First-principles data

| compound | space group | case | lab value | method | remark | result |
|---|---|---|---|---|---|---|
| MgS | P3m1 | - | MgS (Fm-3m): volume 17.61 Å³/atom (diffraction) | r2SCAN | - | volume 22.6 Å3/atom |
| CdSe<sub>2</sub> | Fm-3m | - | - | SevenNet-l3i5 (machine-learned potential) | - | volume 24.3 Å3/atom |
| Au<sub>3</sub>Ga<sub>4</sub>PdY<sub>2</sub> | P-4m2 | cell parameters taken from Y<sub>2</sub>PdCu<sub>3</sub>Ga<sub>4</sub> | - | PET-OMat-S (machine-learned potential) | - | Voigt–Reuss–Hill shear modulus 33.22 GPa; VRH-averaged elastic modulus E 93.43 GPa; second-order elastic constant C<sub>11</sub> 179.8 GPa; second-order elastic constant C<sub>12</sub> 146.2 GPa; second-order elastic constant C<sub>13</sub> 163.6 GPa; second-order elastic constant C<sub>33</sub> 221.3 GPa |
| ZrGeO4 | P4/nbm | - | - | r2SCAN | - | electron effective mass m* 1.20 m_0 |
| C8H5ClN4 | P-1 | at 4.5 GPa | - | rVV10 | - | hole eff. mass (directional harmonic avg.) 1.215 m_0 |
| Au<sub>2</sub>Cs<sub>3</sub>I | P4/mmm | - | - | MACE-MPA-0+D3(BJ) (machine-learned potential) | - | second-order elastic constant C<sub>44</sub> 8.24 GPa; VRH Poisson's ratio 0.269; longitudinal wave velocity of the polycrystalline aggregate 1.992 km/s; v<sub>t</sub> (polycrystal) 1.121 km/s; elastic Debye temperature θ<sub>D</sub> 108.1 K |
| As<sub>2</sub>GeZn | P-4m2 | - | As2GeZn (I-42d): transverse speed of sound 2.73 km/s, Debye temperature 263 K (from elastic constants) | PET-OMat-S (machine-learned potential) | - | second-order elastic constant C<sub>44</sub> 46.44 GPa; VRH Poisson's ratio 0.260; longitudinal wave velocity of the polycrystalline aggregate 4.510 km/s; v<sub>t</sub> (polycrystal) 2.570 km/s; elastic Debye temperature θ<sub>D</sub> 296.7 K |
| Ga<sub>2</sub>Tl | I4/mmm | - | - | WC | - | formation energy 0.06 eV per atom |
| ordered In<sub>0.5</sub>Sc<sub>0.5</sub>N | P-3m1 | P-3m1 configuration, 25% heteroatomic pairs | - | SevenNet-0 (machine-learned potential) | - | E − E(P-3m1 order, 50% unlike pairs) -13.85 meV atom⁻¹ |
| Cr<sub>5</sub>Re<sub>2</sub> | I4/mmm | - | - | r2SCAN | doubtful: the reference from which the result counts may be unsound | formation energy 0.22 eV per atom |
| AgHfPd | I4mm | -0.5% [110] uniaxial strain | - | PBEsol | - | volume 17.1 Å3/atom |
| Cu3SbSe4 | I-42m | -1.5% biaxial strain in the (110) plane | - | BEEF-vdW | - | density of states N(E) averaged over approximately E<sub>F</sub> ± 0.2 eV 0.289 states/eV per atom |
| rock-salt BaS | Fm-3m | - | smallest direct gap 3.94 eV (NaCl structure, 2 K, at X) | GW (G₀W₀@HSE06) | - | calculated direct band gap 4.009 eV |
| Mg2Cd5S5Se2 | Cm | - | - | PET-OMat-S (machine-learned potential) | - | lowest zone-center optical phonon frequency (negative if imaginary) 37.69 cm⁻¹ |
| ordered Cd<sub>0.75</sub>Mg<sub>0.25</sub>S<sub>0.5</sub>Te<sub>0.5</sub> | Pmm2 | - | - | HSE06 | - | calculated band gap 1.69 eV |
| CW<sub>2</sub>Zn | R-3m | - | - | RPA@r2SCAN | - | formation energy 0.19 eV per atom |
| ScPt2Zn | Fm-3m | - | - | PBEsol | - | volume 15.6 Å3/atom |
| BiIn | P-6m2 | +1% [0001] uniaxial strain | - | PET-OMAD-S (machine-learned potential) | doubtful: it relaxed to a cell whose proportions differ from the given one's by over 8% | ΔE vs. the undeformed cell 0.305 meV atom⁻¹; axial stress under uniaxial loading (tensile positive) 0.368 GPa |
| A15 AuV<sub>3</sub> | - | - | band gap 0 eV (A15, a metal, no gap) | optB88-vdW | - | calculated band gap 0.00 eV |
| AsCo<sub>3</sub>P<sub>2</sub>Sc<sub>6</sub> | C2 | at 10 gigapascals | - | r2SCAN | - | volume 15.5 Å3/atom |
| vacancy-ordered double perovskite Cl<sub>6</sub>PtRb<sub>2</sub> | - | -0.5% (001) biaxial strain | - | HSE06 | - | calculated band gap 3.24 eV |
| AgK<sub>2</sub>Rb<sub>3</sub>Sb<sub>2</sub> | R-3m | - | - | evGW0@r2SCAN | - | calculated band gap 1.87 eV |
| Pb2Mg3SnS6 | P3m1 | - | - | PET-OMat-S (machine-learned potential) | - | bulk elastic modulus 60 GPa |
| Cl<sub>8</sub>K<sub>2</sub>Mg<sub>2</sub>Pd | C2/m | - | - | PBEsol | - | mean distance between the magnesium site and the 2 closest atoms 2.391 Å |
| CoFeTi<sub>2</sub> | P4/mmm | - | - | RPA@PBEsol | doubtful: it includes the strain energy of another functional's geometry | formation energy -0.33 eV per atom |
| Ba2UZnO6 | Fm-3m | - | - | r2SCAN+rVV10 | - | calculated direct band gap 1.929 eV |
| ordered Sc<sub>0.6</sub>Ga<sub>0.4</sub>N | I-4m2 | - | - | SevenNet-l3i5 (machine-learned potential) | - | volume 13.5 Å3/atom |
| GeHf<sub>3</sub>N | Cmcm | +0.8% (100) biaxial strain | - | r2SCAN | - | volume 16.1 Å3/atom |
| ordered Hf<sub>0.5</sub>Zr<sub>0.5</sub>OSe | Pmm2 | at 8 gigapascals | - | AM05 | - | calculated direct band gap 0.745 eV |
| Cr<sub>2</sub>S<sub>3</sub> | R-3c | - | Cr2S3 (β, R-3): ordered moment 1.82 μB (for Cr, 4.2 K, Cr III site) | PBEsol | - | maximum local spin moment 2.188 Bohr magnetons |
| AuEu | Cmcm | - | - | PBEsol | - | calculated band gap 0.00 eV |
| C<sub>5</sub>H<sub>7</sub>N<sub>11</sub>O<sub>6</sub> | P-1 | at 2 gigapascals | - | r2SCAN+D3(BJ) | doubtful | electron effective mass m* 5.33 m_0 |